Computed values

When NaLiNb2S6 (R32) is calculated with GGA-PBE, the volume is 21 Å^3/atom. We ran PET-MAD-S 1.6 (machine-learned potential) on ordered Sn0.5Ge0.25Si0.25 (P3m1) and found that its C44 is 23.85 GPa, its Hill-averaged Poisson ratio is 0.277, its calculated Vickers hardness (empirical relation) is 4.327 GPa, its longitudinal acoustic velocity (polycrystalline average) is 4.318 km s⁻¹, its S-wave velocity of the polycrystalline material is 2.397 km s⁻¹ and its Debye temperature derived from elastic moduli is 261.3 K. When In2Al3As5 (C2) (+2% biaxial strain in the (001) plane, other dimensions held) is calculated with HSE06@PBE, the calculated band gap is 1.1 eV. We ran GGA-PBE on RbAlF4 (rubidium tetrafluoroaluminate) (P4/mbm) and found that its volume is 15 Å^3/atom. Measurements on it find a volume of 13.74 Å³/atom (diffraction). We ran r2SCAN+rVV10 on Heusler MnPd2Sb (Fm-3m) (+1.6% [001] uniaxial strain, lateral dimensions fixed) and found that its calculated band gap is 0.0 eV. When MnFeSe2 (P-3m1) (-2.4% uniaxial strain along [0001]) is calculated with GGA-PBE, the volume is 16 Å^3/atom. We ran GFN1-xTB (tight binding) on Ge5Si3 (P3m1) and found that its volume is 23 Å^3/atom. We ran rVV10 on the tin platinum sulfide SnPtS4 (P-3m1) (under biaxial strain of +1.5% in the (0001) plane) and found that its effective mass of electrons is 0.39 m_0.